Relaxed structures from a DFT study of Bi on Y's site in Y3Al5O12 (Ia-3d)

They can include metastable forms and reference structures, such as a clean host or a free molecule. Learned potentials proposed many of the starting structures, and made any amorphous part.

A periodic cell (Al20BiO48Y11, charge +2), relaxed in r2SCAN with forces of up to 0.21 eV/Å left:
80
Lattice="6.0052 6.0052 -6.0052 6.0052 6.0052 6.0052 6.0052 -6.0052 -6.0052" pbc="T T T"
O 11.725 0.585 -10.178
Al 10.493 -0.001 -9.01
Al 9.017 2.998 -9
O 13.222 2.322 -8.637
O 9.39 1.21 -8.395
Al 11.995 2.987 -7.5
O 8.412 3.378 -7.214
O 7.784 -0.367 -6.609
O 6.608 -4.22 -6.365
O 11.414 1.765 -6.375
O 12.608 4.209 -6.384
Al 9.002 -1.498 -6.007
Al 12.008 0.003 -5.976
Y 8.997 1.503 -6.005
Al 9.026 4.494 -5.993
Y 15.001 4.501 -6.011
Al 12.003 5.994 -6.003
O 6.602 1.796 -5.631
O 10.233 -0.372 -5.424
O 13.789 6.371 -5.408
O 7.797 5.63 -5.327
O 8.41 -2.645 -4.79
O 14.418 2.625 -4.803
O 9.607 3.37 -4.771
Y 6.015 -2.945 -4.525
Al 5.99 3.018 -4.514
Y 12.023 3 -4.51
O 6.369 -0.61 -4.228
O 12.401 0.594 -4.227
O 11.631 5.388 -4.215
O 8.622 1.219 -3.603
O 15.397 4.794 -3.621
O 9.297 7.172 -3.594
O 4.809 2.401 -3.365
O 7.216 3.686 -3.375
O 13.237 8.407 -3.373
Al 9.012 -2.969 -3.001
Y 4.506 -0.002 -3.006
Al 7.493 -0.001 -3.006
Y 10.51 0 -3.006
Al 9.013 2.968 -3.01
Bi 7.512 6.008 -3.01
Al 10.526 6.004 -3.005
Y 13.513 6.005 -3.006
O 4.808 -2.403 -2.645
O 10.79 2.416 -2.636
O 13.238 3.602 -2.639
O 8.624 -1.219 -2.408
O 2.642 1.221 -2.397
O 9.295 4.837 -2.417
O 6.369 0.608 -1.784
O 5.721 5.417 -1.838
O 11.63 6.62 -1.795
Y 6.014 2.941 -1.483
Al 12.019 3 -1.509
Y 12.025 9.008 -1.505
O 8.409 2.644 -1.221
O 3.634 3.398 -1.226
O 9.608 8.64 -1.24
O 7.798 6.376 -0.688
O 4.202 -0.361 -0.604
O 10.233 0.37 -0.586
O 11.383 4.225 -0.4
Y 2.994 1.518 -0.059
Al 9.002 1.497 -0.004
Al 12.003 6.015 -0.007
Al 9.025 7.514 -0.02
Y 9.002 4.482 0.057
O 5.376 1.778 0.395
O 6.608 4.22 0.353
O 11.414 10.243 0.365
O 10.206 6.365 0.597
O 9.639 2.604 1.221
Al 6.014 3.004 1.502
O 8.648 4.783 2.391
O 4.784 3.588 2.629
Al 7.524 6.004 2.999
Al 9.018 9.011 2.988
O 6.394 5.409 4.219
Al 6.003 6 5.968

A periodic cell (Al20BiO48Y11), relaxed in r2SCAN with forces of up to 0.25 eV/Å left:
80
Lattice="6.0052 6.0052 -6.0052 6.0052 6.0052 6.0052 6.0052 -6.0052 -6.0052" pbc="T T T"
O 11.595 0.628 -10.254
Al 10.502 0.003 -9.013
O 13.242 2.452 -8.642
O 9.376 1.22 -8.412
Al 12.013 3.018 -7.507
O 8.414 3.366 -7.227
O 7.805 -0.363 -6.619
O 6.617 -4.212 -6.382
O 11.415 1.792 -6.383
O 12.623 4.223 -6.373
Al 9.018 -1.494 -6.012
Al 6.018 0.002 -6.012
Y 9.011 1.499 -6.008
Al 9.021 4.501 -6.021
Y 15.019 4.515 -6.015
O 6.616 1.79 -5.648
O 7.794 5.636 -5.454
O 10.228 -0.362 -5.394
O 13.81 6.379 -5.405
O 8.415 -2.627 -4.799
O 14.42 2.645 -4.794
O 9.622 3.377 -4.796
Y 6.019 -2.99 -4.52
Al 6.009 2.997 -4.513
Y 12.024 3.008 -4.505
O 6.38 -0.597 -4.222
O 12.384 0.613 -4.216
O 11.656 5.403 -4.225
O 8.653 1.211 -3.613
O 15.381 4.793 -3.613
O 9.442 7.25 -3.632
O 4.795 2.404 -3.377
O 7.238 3.562 -3.378
O 13.229 8.404 -3.377
Al 9.026 -2.981 -3.012
Y 4.511 0.006 -3.005
Al 7.513 0.004 -3.007
Y 10.519 0 -3.004
Al 3.008 3.008 -3.006
Al 9.028 2.987 -3.004
Bi 7.521 6.009 -3.01
Al 10.535 6.009 -3.007
Y 13.512 6.005 -3.009
O 4.796 -2.398 -2.643
O 10.81 2.391 -2.64
O 13.23 3.61 -2.638
O 8.65 -1.205 -2.402
O 2.642 1.22 -2.407
O 9.442 4.766 -2.385
O 6.382 0.606 -1.792
O 5.591 5.385 -1.768
O 11.656 6.615 -1.789
Y 6.013 2.997 -1.501
Al 12.017 3.009 -1.506
Y 12.019 9.017 -1.509
O 8.414 2.637 -1.217
O 3.61 3.373 -1.22
O 9.618 8.639 -1.22
O 4.23 -0.368 -0.609
O 10.23 0.373 -0.619
O 7.792 6.382 -0.562
O 11.418 4.222 -0.369
Al 6.017 0.005 -0.003
Al 12.011 0.007 -0.024
Y 3.011 1.507 -0.011
Al 9.019 1.503 -0.005
Y 9.014 4.508 0
Al 6.004 6.005 0.013
Al 9.023 7.514 0.005
O 5.416 1.791 0.358
O 6.616 4.218 0.366
O 11.413 10.228 0.371
O 10.236 6.378 0.601
O 9.615 2.641 1.21
Al 6.01 3.004 1.497
O 8.648 4.794 2.393
O 4.802 3.622 2.63
Al 9.012 3.006 2.996
Al 7.516 6.009 2.997
O 6.379 5.401 4.205

A periodic cell (Al20BiO48Y11, charge +1, atomic moments summing to 0.9 μB), relaxed in r2SCAN:
80
Lattice="6.0052 6.0052 -6.0052 6.0052 6.0052 6.0052 6.0052 -6.0052 -6.0052" pbc="T T T"
O 11.653 0.607 -10.218
Al 10.493 -0.001 -9.011
Al 9.012 2.999 -9.006
O 13.23 2.394 -8.64
O 9.38 1.212 -8.401
Al 12.001 3.001 -7.503
O 8.41 3.371 -7.221
O 7.791 -0.37 -6.611
O 6.608 -4.218 -6.372
O 11.409 1.779 -6.377
O 12.611 4.215 -6.378
Al 9.008 -1.499 -6.008
Al 12.006 0.002 -5.982
Y 8.999 1.499 -6.007
Al 9.019 4.497 -6.007
Y 15.007 4.503 -6.009
Al 12.009 5.999 -6.005
O 6.606 1.788 -5.638
O 10.228 -0.369 -5.409
O 7.789 5.631 -5.4
O 13.796 6.373 -5.406
O 8.409 -2.639 -4.794
O 14.415 2.633 -4.796
O 9.612 3.372 -4.785
Y 6.012 -2.967 -4.52
Al 5.997 3.002 -4.512
Y 12.021 3.002 -4.504
O 6.373 -0.606 -4.222
O 12.386 0.602 -4.219
O 11.641 5.395 -4.218
O 8.637 1.213 -3.609
O 15.385 4.792 -3.616
O 9.368 7.211 -3.615
O 4.797 2.398 -3.371
O 7.226 3.609 -3.377
O 13.23 8.405 -3.375
Al 9.015 -2.978 -3.004
Y 4.502 0 -3.007
Al 7.504 -0.001 -3.006
Y 10.511 -0.001 -3.005
Al 9.016 2.976 -3.008
Bi 7.509 6.004 -3.005
Al 10.527 6.005 -3.005
Y 13.513 6.004 -3.004
O 4.797 -2.4 -2.641
O 10.795 2.403 -2.637
O 13.231 3.604 -2.636
O 8.636 -1.214 -2.402
O 2.636 1.217 -2.399
O 9.368 4.797 -2.396
O 6.374 0.604 -1.789
O 5.647 5.396 -1.797
O 11.641 6.615 -1.793
Y 6.012 2.966 -1.495
Al 12.014 3.002 -1.506
Y 12.021 9.008 -1.504
O 8.409 2.638 -1.216
O 3.619 3.383 -1.222
O 9.612 8.636 -1.227
O 4.214 -0.367 -0.607
O 10.228 0.367 -0.601
O 7.789 6.378 -0.612
O 11.397 4.223 -0.385
Y 2.997 1.509 -0.039
Al 9.008 1.498 -0.003
Y 9.005 4.495 0.033
Al 12.009 6.009 -0.007
Al 9.02 7.512 -0.004
O 5.392 1.782 0.378
O 6.608 4.216 0.36
O 11.409 10.23 0.368
O 10.22 6.37 0.601
O 9.624 2.621 1.217
Al 6.008 3.002 1.501
O 8.641 4.786 2.393
O 4.789 3.601 2.632
Al 7.514 6.004 3
Al 9.012 9.01 2.995
O 6.38 5.402 4.213
Al 6.001 6.002 5.976

A periodic cell (Al40BiO96Y23, charge +2), relaxed in r2SCAN with forces of up to 0.13 eV/Å left:
160
Lattice="0 0 -12.0104 0 12.0104 0 12.0104 0 0" pbc="T T T"
Al 8.997 1.503 -12.003
Al 3.004 4.508 -12.001
Al 3.016 10.497 -11.997
O 5.37 1.777 -11.62
O 6.611 4.213 -11.639
O 0.607 7.802 -11.629
O 11.414 10.243 -11.641
O 7.78 0.37 -11.4
O 4.215 5.637 -11.387
O 10.228 6.375 -11.404
O 1.792 11.636 -11.327
O 9.642 2.613 -10.785
O 2.4 3.358 -10.786
O 8.413 8.642 -10.795
O 3.597 9.377 -10.775
Al 6.015 2.996 -10.511
Y 0.005 3.062 -10.531
Y 6.021 8.995 -10.512
Al 11.995 9.021 -10.52
O 11.719 0.589 -10.175
O 0.366 5.392 -10.225
O 6.369 6.616 -10.214
O 5.622 11.4 -10.219
O 3.292 1.167 -9.596
O 8.644 4.786 -9.61
O 2.608 7.232 -9.599
O 9.39 10.799 -9.618
O 7.231 2.392 -9.378
O 4.781 3.568 -9.381
O 10.816 8.407 -9.366
O 1.209 9.691 -9.382
Al 4.522 0 -9.007
Y 7.506 -0.001 -9.008
Al 10.489 0 -9.007
Al 3.007 3.037 -9.001
Al 9.014 3.005 -9.006
Al 1.487 6.005 -9.007
Y 4.501 6.005 -9.007
Al 7.51 6.005 -9.007
Y 10.5 6.004 -9.008
Al 3.008 8.974 -9.014
Al 9.014 9.005 -9.009
Bi 1.498 12.008 -9.005
O 1.21 2.32 -8.634
O 10.816 3.603 -8.647
O 4.781 8.443 -8.634
O 7.231 9.617 -8.637
O 9.39 1.211 -8.398
O 2.608 4.778 -8.415
O 8.644 7.224 -8.403
O 3.293 10.843 -8.419
O 5.622 0.61 -7.796
O 6.369 5.395 -7.8
O 0.365 6.619 -7.79
O 11.717 11.421 -7.839
Y 6.021 3.015 -7.503
Al 11.996 2.989 -7.495
Y 0.008 8.951 -7.484
Al 6.015 9.015 -7.504
O 3.598 2.633 -7.24
O 8.412 3.368 -7.219
O 2.401 8.653 -7.229
O 9.642 9.397 -7.23
O 1.792 0.374 -6.687
O 10.228 5.636 -6.611
O 4.215 6.374 -6.628
O 7.78 11.64 -6.615
O 11.414 1.767 -6.374
O 0.607 4.209 -6.386
O 6.611 7.797 -6.376
O 5.37 10.233 -6.394
Al 5.998 0.001 -6.002
Al 12.004 0.006 -5.971
Al 3.016 1.513 -6.018
Y 8.991 1.504 -5.993
Y 3.005 4.506 -5.994
Al 9.013 4.506 -6.002
Al 6.005 6.007 -6.005
Al 12.009 5.996 -5.999
Al 3.004 7.502 -6.014
Y 9.005 7.502 -6
Al 8.997 10.507 -6.011
Y 2.993 10.487 -5.947
O 6.599 1.788 -5.639
O 5.395 4.219 -5.639
O 11.41 7.794 -5.628
O 0.601 10.232 -5.649
O 4.195 0.359 -5.404
O 7.792 5.636 -5.405
O 1.787 6.373 -5.41
O 10.231 11.637 -5.439
O 2.394 2.622 -4.799
O 9.617 3.369 -4.789
O 3.602 8.631 -4.791
O 8.401 9.379 -4.794
Al 5.999 3.005 -4.502
Y 12.007 3.013 -4.501
Y 6.006 9.003 -4.499
Al 12.008 9.017 -4.499
O 0.394 0.592 -4.229
O 11.643 5.393 -4.217
O 5.632 6.611 -4.22
O 6.368 11.407 -4.221
O 8.643 1.207 -3.613
O 3.368 4.79 -3.614
O 9.38 7.223 -3.609
O 2.636 10.793 -3.615
O 4.783 2.397 -3.372
O 7.219 3.602 -3.371
O 1.214 8.412 -3.37
O 10.796 9.631 -3.37
Al 1.514 0 -3.002
Y 4.512 0.002 -3
Al 7.502 0 -3.002
Y 10.511 0 -3.002
Al 3.003 3.009 -3.011
Al 9.007 3.002 -3.001
Y 1.5 6.004 -3.002
Al 4.503 6.005 -3.002
Y 7.506 6.006 -3.004
Al 10.509 6.005 -3.002
Al 3.003 9.002 -2.993
Al 9.007 9.007 -3.003
O 10.796 2.38 -2.634
O 1.214 3.598 -2.634
O 7.219 8.408 -2.633
O 4.784 9.614 -2.633
O 2.635 1.218 -2.389
O 9.379 4.787 -2.395
O 3.368 7.22 -2.391
O 8.643 10.803 -2.391
O 6.369 0.603 -1.783
O 5.633 5.398 -1.785
O 11.643 6.616 -1.787
O 0.393 11.419 -1.775
Y 6.003 3.004 -1.504
Al 12.008 2.993 -1.505
Al 5.999 9.005 -1.502
Y 12.007 8.997 -1.503
O 8.401 2.631 -1.21
O 3.601 3.38 -1.214
O 9.617 8.641 -1.216
O 2.394 9.388 -1.206
O 10.231 0.373 -0.564
O 1.787 5.637 -0.596
O 7.792 6.373 -0.6
O 4.196 11.651 -0.599
O 0.601 1.778 -0.354
O 11.411 4.217 -0.377
O 5.394 7.791 -0.366
O 6.599 10.222 -0.365
Y 2.996 1.524 -0.059
Y 9.008 4.508 -0.001
Al 6.005 6.003 0
Al 12.009 6.014 -0.006
Y 3.004 7.504 -0.01
Al 9.012 7.505 -0.002
Y 8.992 10.506 -0.012
Al 5.998 12.009 -0.002
Al 12.004 12.004 -0.033

A periodic cell (Al40BiO96Y23), relaxed in r2SCAN with forces of up to 0.14 eV/Å left:
160
Lattice="0 0 -12.0104 0 12.0104 0 12.0104 0 0" pbc="T T T"
O 5.409 1.792 -11.65
O 6.613 4.22 -11.644
O 0.603 7.79 -11.648
O 11.404 10.223 -11.636
O 1.78 11.641 -11.464
O 7.798 0.371 -11.408
O 4.22 5.636 -11.41
O 10.223 6.376 -11.405
O 9.605 2.642 -10.8
O 2.403 3.375 -10.799
O 8.4 8.637 -10.796
O 3.61 9.382 -10.795
Al 6.005 3.007 -10.512
Y 12.006 3.014 -10.518
Y 6.008 9.007 -10.51
Al 12.002 8.995 -10.513
O 11.574 0.628 -10.253
O 0.37 5.404 -10.223
O 6.378 6.609 -10.226
O 5.649 11.404 -10.227
O 3.443 1.247 -9.638
O 8.639 4.792 -9.614
O 2.644 7.214 -9.616
O 9.365 10.791 -9.615
O 7.216 2.399 -9.38
O 4.798 3.625 -9.376
O 10.789 8.404 -9.375
O 1.223 9.554 -9.377
Bi 1.507 0 -9.008
Al 4.527 0 -9.008
Y 7.506 -0.001 -9.008
Al 10.486 0 -9.008
Al 3.017 3.02 -9.012
Al 9.001 3.005 -9.011
Al 1.506 6.005 -9.008
Y 4.511 6.005 -9.008
Al 7.507 6.005 -9.008
Y 10.508 6.007 -9.007
Al 3.017 8.991 -9.004
Al 9.002 9.005 -9.005
O 1.223 2.456 -8.64
O 10.789 3.607 -8.641
O 4.798 8.385 -8.639
O 7.216 9.61 -8.637
O 9.364 1.219 -8.402
O 2.644 4.797 -8.399
O 8.638 7.218 -8.402
O 3.442 10.764 -8.378
O 5.649 0.606 -7.789
O 6.378 5.401 -7.791
O 0.37 6.607 -7.793
O 11.573 11.382 -7.763
Y 6.009 3.003 -7.507
Al 12.003 3.015 -7.503
Al 6.005 9.004 -7.504
Y 12.006 8.996 -7.5
O 3.611 2.628 -7.221
O 8.4 3.373 -7.221
O 2.404 8.635 -7.216
O 9.606 9.369 -7.216
O 1.779 0.369 -6.552
O 10.223 5.634 -6.61
O 4.221 6.374 -6.606
O 7.798 11.639 -6.609
O 11.404 1.787 -6.381
O 0.604 4.22 -6.369
O 6.613 7.79 -6.372
O 5.409 10.217 -6.366
Al 3.012 1.505 -5.994
Y 9.004 1.501 -6.003
Y 3.006 4.505 -6.007
Al 9.008 4.503 -6.005
Al 0 6.003 -6.003
Al 6.007 6.004 -6.004
Al 3.006 7.504 -6
Y 9.006 7.504 -6.004
Y 3.008 10.505 -5.995
Al 9.01 10.506 -6.001
Al 6.012 12.007 -6.004
Al 11.997 12.006 -5.987
O 6.614 1.787 -5.635
O 5.401 4.216 -5.637
O 11.405 7.787 -5.635
O 0.601 10.219 -5.634
O 4.226 0.368 -5.4
O 7.793 5.634 -5.399
O 1.789 6.373 -5.399
O 10.216 11.643 -5.383
O 2.401 2.639 -4.788
O 9.614 3.371 -4.791
O 3.61 8.637 -4.786
O 8.402 9.374 -4.788
Y 0 3.001 -4.503
Al 6.008 3.002 -4.505
Y 6.01 9.005 -4.501
Al 12.009 9.002 -4.503
O 0.359 0.609 -4.211
O 11.642 5.399 -4.216
O 5.639 6.61 -4.217
O 6.376 11.405 -4.216
O 8.636 1.217 -3.606
O 3.373 4.792 -3.609
O 9.377 7.219 -3.608
O 2.634 10.795 -3.604
O 4.791 2.398 -3.374
O 7.222 3.61 -3.374
O 1.216 8.4 -3.372
O 10.795 9.608 -3.372
Al 1.498 0 -3.003
Y 4.506 0.001 -3.002
Al 7.507 0 -3.003
Y 10.503 0.001 -3.002
Al 3.004 3.005 -3.005
Al 9.008 3.004 -3.004
Y 1.503 6.004 -3.003
Al 4.506 6.005 -3.004
Y 7.508 6.005 -3.003
Al 10.51 6.005 -3.003
Al 3.004 9.006 -3.001
Al 9.008 9.006 -3.002
O 10.794 2.402 -2.633
O 1.216 3.609 -2.635
O 7.222 8.4 -2.632
O 4.792 9.613 -2.632
O 2.633 1.215 -2.401
O 9.377 4.791 -2.399
O 3.373 7.218 -2.398
O 8.636 10.793 -2.399
O 6.376 0.606 -1.79
O 5.638 5.4 -1.789
O 11.642 6.611 -1.79
O 0.36 11.402 -1.795
Y 6.01 3.005 -1.504
Al 12.009 3.008 -1.504
Y 0 9.009 -1.503
Al 6.008 9.007 -1.501
O 8.402 2.636 -1.218
O 3.61 3.373 -1.22
O 9.615 8.639 -1.215
O 2.401 9.371 -1.217
O 10.216 0.368 -0.622
O 1.789 5.637 -0.607
O 7.793 6.377 -0.608
O 4.225 11.644 -0.605
O 0.6 1.791 -0.373
O 11.404 4.223 -0.371
O 5.401 7.794 -0.369
O 6.614 10.223 -0.371
Al 6.012 0.003 -0.002
Al 11.997 0.004 -0.018
Y 3.007 1.507 -0.01
Al 9.009 1.504 -0.004
Al 3.006 4.506 -0.006
Y 9.005 4.507 -0.003
Al 0 6.007 -0.002
Al 6.007 6.006 -0.002
Y 3.005 7.505 0.001
Al 9.007 7.507 -0.001
Al 3.012 10.506 -0.012
Y 9.005 10.508 -0.003

A periodic cell (Al40BiO96Y23, charge +1, atomic moments summing to 0.9 μB), relaxed in r2SCAN with forces of up to 0.11 eV/Å left:
160
Lattice="0 0 -12.0104 0 12.0104 0 12.0104 0 0" pbc="T T T"
Al 3.005 4.508 -12.009
O 5.386 1.784 -11.634
O 6.611 4.216 -11.641
O 0.605 7.795 -11.638
O 11.411 10.232 -11.639
O 7.79 0.37 -11.405
O 4.218 5.636 -11.398
O 10.226 6.378 -11.405
O 1.781 11.635 -11.402
O 9.627 2.626 -10.793
O 2.402 3.368 -10.794
O 8.406 8.64 -10.796
O 3.602 9.38 -10.786
Y 0.007 3.038 -10.523
Al 6.009 3.002 -10.511
Y 6.014 9 -10.515
Al 12.001 9.007 -10.515
O 11.646 0.609 -10.217
O 0.37 5.398 -10.224
O 6.373 6.613 -10.221
O 5.635 11.403 -10.223
O 3.366 1.208 -9.617
O 8.641 4.789 -9.612
O 2.631 7.22 -9.609
O 9.379 10.796 -9.616
O 7.223 2.397 -9.379
O 4.789 3.597 -9.377
O 10.802 8.405 -9.372
O 1.222 9.616 -9.382
Bi 1.498 0.001 -9.008
Al 4.525 0 -9.008
Y 7.507 0 -9.009
Al 10.489 0 -9.008
Al 3.011 3.031 -9.006
Al 9.008 3.005 -9.008
Al 1.499 6.005 -9.008
Y 4.513 6.006 -9.008
Al 7.508 6.005 -9.009
Y 10.502 6.005 -9.008
Al 3.011 8.98 -9.01
Al 9.008 9.005 -9.008
O 1.222 2.394 -8.634
O 10.802 3.606 -8.644
O 4.79 8.414 -8.639
O 7.223 9.614 -8.638
O 9.378 1.215 -8.401
O 2.631 4.79 -8.407
O 8.641 7.222 -8.404
O 3.366 10.803 -8.399
O 5.635 0.607 -7.793
O 6.373 5.398 -7.796
O 0.37 6.613 -7.793
O 11.646 11.401 -7.799
Y 6.015 3.01 -7.501
Al 12 3.003 -7.501
Y 0.007 8.972 -7.492
Al 6.01 9.01 -7.505
O 3.602 2.631 -7.23
O 8.406 3.37 -7.221
O 2.402 8.643 -7.223
O 9.627 9.385 -7.224
O 1.781 0.375 -6.614
O 10.227 5.634 -6.612
O 4.218 6.375 -6.618
O 7.79 11.64 -6.612
O 11.411 1.778 -6.377
O 0.605 4.215 -6.378
O 6.611 7.795 -6.375
O 5.386 10.226 -6.382
Al 6.006 0 -6.003
Al 12.002 0.002 -5.977
Al 3.013 1.508 -6.005
Y 8.999 1.507 -5.998
Y 3.007 4.508 -6
Al 9.01 4.504 -6.004
Al -0.001 6 -6
Al 6.006 6.005 -6.005
Al 3.005 7.502 -6.007
Y 9.007 7.502 -6.004
Y 2.997 10.494 -5.969
Al 9.004 10.507 -6.007
O 6.608 1.788 -5.637
O 5.397 4.218 -5.637
O 11.409 7.79 -5.63
O 0.601 10.225 -5.64
O 4.211 0.365 -5.402
O 7.794 5.637 -5.404
O 1.789 6.371 -5.405
O 10.224 11.642 -5.411
O 2.398 2.63 -4.793
O 9.617 3.371 -4.791
O 3.605 8.633 -4.788
O 8.403 9.378 -4.792
Al 6.004 3.005 -4.504
Y 12.007 3.009 -4.501
Y 6.006 9.006 -4.5
Al 12.008 9.01 -4.5
O 0.372 0.602 -4.218
O 11.643 5.396 -4.216
O 5.635 6.613 -4.22
O 6.373 11.407 -4.219
O 8.641 1.212 -3.61
O 3.371 4.792 -3.612
O 9.379 7.222 -3.611
O 2.633 10.795 -3.609
O 4.787 2.397 -3.374
O 7.22 3.605 -3.371
O 1.214 8.406 -3.369
O 10.795 9.621 -3.372
Al 1.504 0 -3.003
Y 4.512 0.001 -3.002
Al 7.506 0 -3.003
Y 10.501 0.001 -3.002
Al 3.004 3.008 -3.008
Al 9.008 3.004 -3.003
Y 1.502 6.005 -3.004
Al 4.506 6.005 -3.004
Y 7.507 6.005 -3.004
Al 10.509 6.005 -3.003
Al 3.004 9.002 -2.998
Al 9.008 9.007 -3.002
O 10.795 2.39 -2.634
O 1.215 3.604 -2.637
O 7.22 8.406 -2.635
O 4.787 9.614 -2.631
O 2.633 1.216 -2.396
O 9.379 4.789 -2.396
O 3.371 7.218 -2.394
O 8.641 10.798 -2.395
O 6.373 0.604 -1.786
O 5.635 5.398 -1.787
O 11.643 6.614 -1.79
O 0.372 11.409 -1.787
Y 6.006 3.004 -1.506
Al 12.009 3.001 -1.507
Al 6.004 9.006 -1.502
Y 12.007 9.002 -1.505
O 8.403 2.633 -1.214
O 3.604 3.378 -1.218
O 9.617 8.64 -1.215
O 2.398 9.38 -1.213
O 10.224 0.369 -0.594
O 1.789 5.639 -0.602
O 7.793 6.373 -0.603
O 4.211 11.646 -0.603
O 0.601 1.785 -0.366
O 11.409 4.221 -0.376
O 5.396 7.793 -0.369
O 6.607 10.223 -0.368
Al 6.005 0 -0.003
Y 2.996 1.515 -0.036
Al 9.004 1.503 0.001
Y 9.007 4.509 -0.002
Al -0.001 6.011 -0.006
Al 6.006 6.006 -0.002
Y 3.007 7.503 -0.006
Al 9.009 7.506 -0.003
Al 3.013 10.503 -0.001
Y 8.999 10.503 -0.008
Al 12.002 12.008 -0.028

A periodic cell (Al20BiO48Y11, charge +2), relaxed in HSE06:
80
Lattice="6.0052 6.0052 -6.0052 6.0052 6.0052 6.0052 6.0052 -6.0052 -6.0052" pbc="T T T"
O 11.748 0.576 -10.168
Al 10.498 -0.001 -9.01
Al 9.018 2.998 -9.001
O 13.214 2.316 -8.64
O 9.39 1.205 -8.398
Al 11.993 2.983 -7.499
O 8.415 3.373 -7.21
O 7.788 -0.364 -6.608
O 6.608 -4.22 -6.362
O 11.412 1.77 -6.365
O 12.606 4.204 -6.379
Al 9.003 -1.499 -6.006
Al 12.012 0.008 -5.971
Y 8.997 1.5 -6.007
Al 9.028 4.493 -5.99
Y 15.003 4.503 -6.009
Al 12.003 5.994 -6.004
O 6.601 1.8 -5.637
O 10.231 -0.368 -5.427
O 13.793 6.367 -5.409
O 7.807 5.634 -5.321
O 8.41 -2.65 -4.791
O 14.42 2.631 -4.807
O 9.609 3.36 -4.776
Y 6.017 -2.942 -4.525
Al 5.988 3.021 -4.517
Y 12.024 3.001 -4.507
O 6.364 -0.611 -4.223
O 12.395 0.595 -4.22
O 11.632 5.391 -4.211
O 8.628 1.213 -3.604
O 15.395 4.799 -3.619
O 9.272 7.16 -3.583
O 4.813 2.401 -3.362
O 7.208 3.689 -3.375
O 13.234 8.407 -3.368
Al 9.008 -2.965 -2.996
Y 4.505 -0.001 -3.006
Al 7.492 -0.001 -3.006
Y 10.51 -0.001 -3.006
Al 9.009 2.964 -3.014
Bi 7.505 6.004 -3.005
Al 10.524 6.004 -3.005
Y 13.514 6.005 -3.005
O 4.813 -2.402 -2.649
O 10.791 2.42 -2.64
O 13.234 3.601 -2.643
O 8.628 -1.214 -2.407
O 2.647 1.217 -2.396
O 9.272 4.849 -2.429
O 6.364 0.609 -1.788
O 5.742 5.427 -1.848
O 11.632 6.618 -1.8
Y 6.017 2.941 -1.486
Al 12.018 3 -1.508
Y 12.024 9.008 -1.505
O 8.409 2.648 -1.22
O 3.633 3.393 -1.222
O 9.608 8.649 -1.235
O 7.807 6.375 -0.691
O 4.198 -0.357 -0.604
O 10.231 0.366 -0.584
O 11.383 4.221 -0.395
Y 2.994 1.519 -0.064
Al 9.003 1.498 -0.005
Al 12.003 6.014 -0.007
Al 9.028 7.516 -0.022
Y 8.999 4.485 0.058
O 5.377 1.783 0.39
O 6.607 4.218 0.35
O 11.413 10.239 0.354
O 10.203 6.36 0.598
O 9.639 2.61 1.216
Al 6.013 3.004 1.502
O 8.652 4.787 2.39
O 4.785 3.583 2.633
Al 7.524 6.004 2.999
Al 9.019 9.011 2.989
O 6.389 5.408 4.213
Al 6.007 5.996 5.964

A periodic cell (Al20BiO48Y11, charge +1, net moment 1 μB), relaxed in HSE06:
80
Lattice="6.0052 6.0052 -6.0052 6.0052 6.0052 6.0052 6.0052 -6.0052 -6.0052" pbc="T T T"
O 11.666 0.6 -10.21
Al 10.492 -0.001 -9.011
Al 9.012 2.999 -9.007
O 13.226 2.394 -8.64
O 9.378 1.209 -8.403
Al 12 3.002 -7.502
O 8.41 3.367 -7.219
O 7.794 -0.367 -6.61
O 6.606 -4.216 -6.368
O 11.41 1.783 -6.372
O 12.611 4.212 -6.373
Al 9.008 -1.501 -6.008
Al 12.008 0.005 -5.979
Y 9.001 1.499 -6.008
Al 9.022 4.495 -6.008
Y 15.008 4.504 -6.008
Al 12.009 6 -6.006
O 6.606 1.791 -5.643
O 10.226 -0.367 -5.413
O 7.795 5.633 -5.4
O 13.799 6.371 -5.407
O 8.411 -2.643 -4.796
O 14.415 2.637 -4.798
O 9.611 3.366 -4.789
Y 6.015 -2.965 -4.517
Al 5.994 3.002 -4.514
Y 12.019 3.002 -4.505
O 6.37 -0.608 -4.219
O 12.382 0.603 -4.214
O 11.644 5.396 -4.216
O 8.64 1.207 -3.61
O 15.382 4.794 -3.613
O 9.355 7.204 -3.608
O 4.8 2.398 -3.366
O 7.221 3.609 -3.377
O 13.227 8.405 -3.372
Al 9.013 -2.974 -3
Y 4.504 -0.001 -3.006
Al 7.502 -0.001 -3.006
Y 10.51 -0.001 -3.005
Al 9.013 2.973 -3.011
Bi 7.509 6.004 -3.005
Al 10.529 6.004 -3.006
Y 13.513 6.004 -3.005
O 4.8 -2.4 -2.645
O 10.796 2.406 -2.64
O 13.227 3.604 -2.639
O 8.64 -1.209 -2.402
O 2.64 1.213 -2.398
O 9.355 4.805 -2.404
O 6.37 0.606 -1.792
O 5.661 5.404 -1.806
O 11.644 6.612 -1.796
Y 6.015 2.964 -1.496
Al 12.014 3.002 -1.505
Y 12.019 9.007 -1.504
O 8.411 2.642 -1.215
O 3.62 3.379 -1.219
O 9.611 8.642 -1.223
O 4.211 -0.362 -0.607
O 10.226 0.365 -0.598
O 7.795 6.376 -0.612
O 11.396 4.218 -0.38
Y 2.995 1.509 -0.041
Al 9.008 1.499 -0.003
Y 9.001 4.495 0.035
Al 12.009 6.008 -0.005
Al 9.022 7.514 -0.003
O 5.391 1.786 0.374
O 6.606 4.214 0.356
O 11.41 10.226 0.361
O 10.216 6.365 0.601
O 9.625 2.625 1.213
Al 6.008 3.002 1.499
O 8.645 4.79 2.392
O 4.791 3.598 2.634
Al 7.514 6.005 3
Al 9.012 9.009 2.996
O 6.376 5.401 4.208
Al 6.003 5.999 5.973
